compound & space group & lab value & functional & remark & result \\
\hline
TaPdTe5 & Cmcm & - & r²SCAN+rVV10, from the Fermi surface & - & mean intraband plasma frequency 3.40 eV \\
EuCl3 & P63/m & - & r²SCAN+rVV10 & - & total magnetic moment per atom 1.50 μ_B/atom \\
sodium aluminum fluoride (Na$_{2}$AlF$_{5}$) & #123 & - & r²SCAN+rVV10 & - & total magnetic moment per atom 0.00 μ_B/atom \\
LaBe2Al & R-3m & - & DFT-r2SCAN & - & total magnetic moment per atom 0.00 μ_B/atom \\
antifluorite Be$_{2}$B & - & volume = 8.49 Å³/atom (diffraction) & DFT-PBEsol & - & V/N 7.9 Å³/atom \\
Au1 I4 O12 Rb1 & #1 & - & DFT-r2SCAN & - & high-frequency dielectric constant 3.85; lowest zone-center optical phonon frequency 48 1/cm; frequency of the highest optical mode at the Γ point (LO–TO splitting included) 834 1/cm \\
Ti$_{2}$InN MAX phase & - & - & DFT-r2SCAN & - & formation energy per atom -1.21 eV per atom \\
Br1 Cu1 Hg1 S1 & #51 & - & r²SCAN+D4, averaged at 300 K & - & mean hole effective mass m$_{h}$* 1.13 m_e \\
HfTe4Cl6 & P-1 & volume = 30.88 Å³/atom (diffraction) & r²SCAN+D4 & - & V/N 31.3 Å³/atom \\
O6 Sb2 Ti1 & #143 & - & r²SCAN+rVV10 & - & density 5.49 g cm⁻³; formation energy ΔE$_{cp}$ relative to the most competing phases 100 meV/atom; atomization energy per atom 5.14 eV per atom \\
Tl2HgSnS4 & I-42m & - & HSE06 with spin-orbit coupling & - & overall proportion of CBM spin polarization along one axis from HSE06 50 %; difference between the minimum direct gap and the fundamental gap (HSE06+SOC) 0.00 eV; HSE06 VBM valley splitting 0.000 meV \\
thallium gallium oxide (TlGaO$_{2}$) & #155 & - & DFT-r2SCAN & - & total magnetic moment per atom 0.00 μ_B/atom \\
osmium palladium arsenide (OsPdAs$_{4}$) & #43 & - & DFT-HSE06 & - & calculated smallest valence-to-conduction band separation at the same k-point 0.79 eV \\
niobium selenide (Nb$_{2}$Se) & #12 & - & DFT-r2SCAN & - & formation energy per atom -0.62 eV per atom \\
TiPN3 & Pmc21 & - & DFT-r2SCAN & without LO-TO splitting & highest phonon wavenumber at q = 0 (without LO–TO splitting) 1186 1/cm \\
titanium palladium phosphide (TiPdP) & #62 & - & DFT-r2SCAN & the magnetic order is undecided & largest site-resolved magnetic moment 0.58 μB; magnetic polarization J 0.22 T; abs(P(E$_{F}$)) 9 %; magnetic energy difference ΔE = E$_{other}$ − E$_{FM}$ (lowest-energy other order) 1 meV per magnetic atom \\
lanthanum silver fluoride (LaAgF$_{4}$) & #11 & - & DFT-HSE06 & - & calculated smallest valence-to-conduction band separation at the same k-point 4.73 eV \\
ZrAg2Zn & Fm-3m & - & DFT-r2SCAN & - & density 8.77 g cm⁻³; formation energy ΔE$_{cp}$ relative to the most competing phases 91 meV/atom; atomization energy per atom 3.31 eV per atom; density of states at the Fermi energy 0.35 per eV per atom \\
lithium calcium scandium oxide (LiCa$_{2}$ScO$_{4}$) & #139 & - & at 0 K, the Pockels tensor & - & max. clamped EO coefficient r$_{ij}$ 0.00 pm/V; max. n³r^S/ε (ε parallel to the field) 0.00 pm/V; maximum clamped electro-optic figure of merit n³r 0.0 pm/V \\
lutetium rhodium boride (LuRh$_{3}$B$_{2}$) & #191 & - & r²SCAN+rVV10 & - & transport spin polarisation P$_{t}$ (negative for minority spin) 0.0 %; v$_{F}$ (rms) 5.86 10⁵ m/s; smallest principal plasma frequency 2.86 eV; resistivity–mean free path product 12.6 10⁻¹⁶ Ω m²; minimum ρλ over the transport axes 5.8 10⁻¹⁶ Ω m²; ρ$_{0λ}$ along the worst transport axis 30.5 10⁻¹⁶ Ω m² \\
SrPt2Sn2 & C2/m & - & DFT-r2SCAN & - & total magnetic moment per atom 0.00 μ_B/atom \\
calcium tin selenide (CaSnSe$_{2}$) & #166 & - & DFT-r2SCAN & without LO-TO splitting & highest phonon wavenumber at q = 0 (without LO–TO splitting) 204 1/cm \\
silver zinc gallium telluride (AgZn$_{2}$GaTe$_{4}$) & #111 & - & r²SCAN+rVV10 & - & formation energy per atom -0.39 eV per atom \\
Cs2TeSe2 & Immm & - & DFT-r2SCAN & - & V/N 37.6 Å³/atom \\